Calculated properties

Formula  Space group  Theory  Cell volume per atom [Å3/atom]  expt.
SnSe  Cmc2<sub>1</sub>, no. 36  vdW-DF-cx  26  SnSe (Fm-3m): volume 27.27 Å³/atom (diffraction)
HfHgSe<sub>2</sub>  P-3m1, no. 164  r2SCAN+rVV10  26  -
Cu7PbSn  P4/nmm  DFT-PBE  16  -
Ni<sub>5</sub>Na<sub>3</sub>O<sub>10</sub>Br<sub>2</sub>  P1, no. 1  r2SCAN+rVV10  14  -
PdUAs  P-3m1, no. 164  DFT-r2SCAN  21  -
PbO  Pbcm, no. 57  DFT-PBE  22  volume 19.30 Å³/atom (diffraction)
Au<sub>2</sub>Gd  Fddd, no. 70  DFT-r2SCAN  22  -
TiCoRhSi  F-43m  r2SCAN+rVV10  13  -
KAgF4  P4/mmm  DFT-PBE  20  KAgF4 (I4/mcm): volume 16.46 Å³/atom (diffraction)
BeTi<sub>2</sub>ScC<sub>4</sub>  Immm, no. 71  DFT-r2SCAN  10  -
CoMgO<sub>2</sub>  R-3m, no. 166  r2SCAN+U  9  -
Eu<sub>2</sub>O<sub>2</sub>Br  I4/mmm, no. 139  DFT-PBE  22  -
Ir<sub>2</sub>Co<sub>2</sub>Fe  P6<sub>3</sub>/mmc, no. 194  DFT-r2SCAN  13  -
ZrTi2TaB6  Amm2  DFT-r2SCAN  10  -
Cr<sub>2</sub>Cs<sub>7</sub>F<sub>11</sub>  I4/mmm, no. 139  r2SCAN+U  22  -
Ti3V3Sb2  R32  DFT-PBE  16  -